In3AlP3Bi in Cm
functional: GAM
bulk modulus K: 47 GPa

Pd2Cu2InSn in I4mm, +1.6% biaxial strain in the (110) plane
functional: vdW-DF3-opt2
electronic DOS in a window of about ±0.2 eV centered on the Fermi energy: 0.390 states/eV per atom

Ba2AgAuO4 in C2/m
functional: r²SCAN
lowest ω_opt(Γ) (< 0 if imaginary): 40.12 1/cm

ZrO2 in #137
functional: r²SCAN
D_calc: 6.036 g/cm^3
average nearest-neighbour interatomic distance: 2.074 Å
a: 3.601 Å
lattice parameter c: 5.228 Å
mean distance between the zirconium site and the 7 closest atoms: 2.213 Å
observed: density = 6.1 g/cm³ (tetragonal), a = 3.599, c = 5.159 Å (powder X-ray diffraction)

gupeiite (Fe3Si), -0.8% uniaxial strain along [001]
functional: PET-OMat-S (machine-learned potential)
atomic volume: 10.8 Å^3/atom
observed: unstrained Fe3Si (Fm-3m): volume = 11.24 Å³/atom (diffraction)

HfTi2IrAu2Al3 in Amm2
functional: TM
electronic DOS in a window of about ±0.2 eV centered on the Fermi energy: 0.618 states/eV per atom

NbIr2 in #139
functional: HSEsol
calculated energy gap: 0.00 eV

Ba2Ag2S2Se in C2/m, +1.5% biaxial strain in the (001) plane
functional: PBEsol
remark: without LO-TO splitting
maximum zone-center phonon frequency (no LO-TO splitting): 230 1/cm

ZnPt2In in #25
functional: LDA
remark: without LO-TO splitting
maximum zone-center phonon frequency (no LO-TO splitting): 214 1/cm

Ru2NiGa3 in #123
functional: PBEsol
electronic DOS in a window of about ±0.4 eV centered on the Fermi energy: 0.602 states/eV per atom
ω_max(Γ) of the simulation cell: 256.0 1/cm

Cd2HgZn3Te6 in P3m1
functional: PBEsol
remark: without LO-TO splitting
maximum zone-center phonon frequency (no LO-TO splitting): 192 1/cm

RuRhGaGe in #216, on the lattice of RuCoGaGe
functional: r²SCAN
average nearest-neighbour interatomic distance: 2.546 Å
mean distance between the rhodium site and the 8 closest atoms: 2.546 Å

Cu2SnS3 in Imm2, +1% biaxial strain in the (001) plane
functional: r²SCAN
electronic DOS in a window of about ±0.2 eV centered on the Fermi energy: 0.046 states/eV per atom
E_strain: 1.011 meV/atom
mean in-plane normal stress in the tension-positive convention: 0.808 GPa

FeSb2 in #140
functional: PBEsol+DMFT
largest local d moment surviving at long times in the paramagnet: 1.880 Bohr magnetons
max. d-shell μ_inst: 2.357 Bohr magnetons
quasiparticle mass enhancement factor m*/mb: 4.553

Ta3Mo5 in #229
functional: PBEsol
E_form: -0.16 eV atom⁻¹

3R-InSe
functional: HSE06+D3
remark: without LO-TO splitting
maximum zone-center phonon frequency (no LO-TO splitting): 230 1/cm
observed: highest zone-centre phonon = 225 cm⁻¹ (γ (3R), single crystal, A1 nonpolar mode, Raman scattering)